Calculated properties

Within r2SCAN+D3(BJ), Hf2NbS5Te (Cm) is found to have a ΔHf of -1.50 eV per atom.
Rb2LiAlH6 (Fm-3m) was studied in LAK, where its theoretical direct band gap equals 3.494 eV.
ordered Si2.5Ge0.5C2 (Imm2) (+2% [100] uniaxial strain) was studied in PET-MAD-S 1.6 (machine-learned potential), where its energy difference ΔE with respect to the unstrained lattice equals 4.196 meV atom⁻¹ and its uniaxial stress σ (positive in tension) equals 5.630 GPa.
ordered Sr0.5Ca0.5Ti2O5 (P1) was studied in HSE06 hybrid DFT, where its theoretical direct band gap equals 4.763 eV.
In2Ga5PSb6 (R3m) was studied in r2SCAN meta-GGA, where its ΔHf equals -0.21 eV per atom.
Ba3SrNb2O9 (P-3m1) was studied in WC, where its theoretical Eg equals 2.94 eV.
In the lab, AlN (P63mc) at ambient pressure shows a refractive index of 2.043 (extrapolated to infinite wavelength). 3C-AlN (under 6 GPa pressure) was studied in G0W0+BSE, where its real part of the complex refractive index at 589 nm with excitonic effects equals 2.177.
SbAsTe3 (C2/m) was studied in rVV10, where its min. optical phonon freq. at Γ (imag. as negative) equals -48.84 cm^-1.
Within r2SCAN meta-GGA, SrCrSi4O10 (P4/ncc) is found to have a ΔHf of -2.97 eV per atom.
Within SCAN, Fe5Sn (P-3m1) is found to have a ΔHf of -0.01 eV per atom.
ordered Hg0.125Zn0.875S0.75Se0.25 (P3m1) was studied in r2SCAN meta-GGA, where its unit-cell parameter a equals 3.894 angstrom, its c lattice constant equals 25.67 angstrom, its mass density equals 4.968 g/cm3 and its avg. NN distance rNN equals 2.358 angstrom.
Within vdW-DF3-opt2, tetradymite-type Sb2SeTe2 (R-3m) (+1.8% shear strain between [1-100] and [0001]) is found to have an energy difference ΔE with respect to the unstrained lattice of 0.779 meV atom⁻¹ and a shear stress of 0.436 GPa.
Within MACE-MPA-0 (machine-learned potential), MnCr2PbSe6 (R3) (remark: without LO-TO splitting) is found to have a top zone-centre optical mode of 199 cm^-1.
Within DFT (PBEsol), Cu9Zn2Ge (P4/mmm) is found to have a DOS within ~0.4 eV of EF of 0.279 states/eV per atom.
In the lab, Ta2O5 (Amm2) shows a band gap of 4.0 eV (powder, diffuse reflectance). Within AM05, Ta2O5 (Pnma) is found to have a theoretical direct band gap of 2.692 eV.
Within DFT (PBEsol), LaAu5 (P6/mmm) (at the lattice parameters of PuAu5) is found to have an incompressibility of 145 GPa.
Ca5MgTe5S (Cm) (under biaxial strain of +1.5% in the (100) plane, other dimensions fixed) was studied in evGW0@r2SCAN, where its theoretical Eg equals 3.24 eV.
BiNbO4 (Cmc21) was studied in r2SCAN+rVV10 (remark: doubtful: it includes the strain energy of another functional's geometry), where its ΔHf equals -2.38 eV per atom.
Hf3Si3N8 (C2) was studied in GLLB-SC (remark: doubtful), where its hole effective mass (harmonic mean over directions) equals 3.791 m₀.
alpha-Al4SiC4 (under biaxial strain of -3% in the (0001) plane, other dimensions fixed) was studied in DFT (PBEsol), where its hole effective mass (harmonic mean over directions) equals 1.051 m₀, its energy difference ΔE with respect to the unstrained lattice equals 34.79 meV atom⁻¹ and its mean in-plane stress (negative in compression) equals -16.92 GPa.
Mg2Cd3ZnO6 (P2/m) was studied in revTPSS (remark: doubtful: it includes the strain energy of another functional's geometry), where its ΔHf equals -1.55 eV per atom.
Within DFT (PBEsol), CdSnAs2 (Ama2) (-1.5% (001) biaxial strain) is found to have a cell volume per atom of 27.8 Å³/atom.
Within r2SCAN meta-GGA, H6VO3F3 (R3m) (at 3 GPa) is found to have a magnetization M of 0.15 Bohr magnetons per atom.
In the lab, ZnS (β, F-43m) at ambient pressure shows a band gap of 3.6 eV (0 K). ZnS (P63mc) (under 2.5 GPa pressure) was studied in DFT (PBEsol), where its theoretical Eg equals 2.23 eV.
As measured, unstrained SiO2 (P42/mnm) has an optical gap of 8.75 eV (single crystal, 290 K, optical absorption threshold). Within HSE06 hybrid DFT, SiO2 (P6322) (-2.4% [11-20] uniaxial strain) is found to have a theoretical direct band gap of 7.434 eV and an optical transition energy (median) of 15.85 eV.
ordered MgCu2Si0.5Ge0.5S3Se (Cm) was studied in r2SCAN meta-GGA, where its unit-cell parameter a equals 10.49 angstrom, its unit-cell parameter b equals 7.740 angstrom, its c lattice constant equals 7.750 angstrom, its mass density equals 3.979 g/cm3, its avg. NN distance rNN equals 2.267 angstrom and its conventional-cell β equals 90.50 °.
ordered SrZn2Ge0.5Si1.5 (P-4m2) was studied in r2SCAN meta-GGA, where its cell volume per atom equals 19.4 Å³/atom.
Co2Pt (Cmcm) (-2.4% [100] uniaxial strain) was studied in DFT (PBEsol), where its cell volume per atom equals 12.0 Å³/atom.
SrNbB4 (P6/mmm) was studied in PET-OMat-S (machine-learned potential), where its ΔHf equals -0.37 eV per atom.
CuAl2S3I (Cm) (+4.5% uniaxial strain along [100]) was studied in r2SCAN+D4, where its energy difference ΔE with respect to the unstrained lattice equals 11.13 meV atom⁻¹ and its uniaxial stress σ (positive in tension) equals 3.551 GPa.
RuO4 (C2/c) (under 1.5 GPa pressure) was studied in B1WC, where its theoretical Eg equals 3.43 eV.
Within PBEsol+D3(BJ), η-AuSn4 (Ccce) (+3% uniaxial strain along [010]) is found to have a DOS within ~0.2 eV of EF of 0.458 states/eV per atom.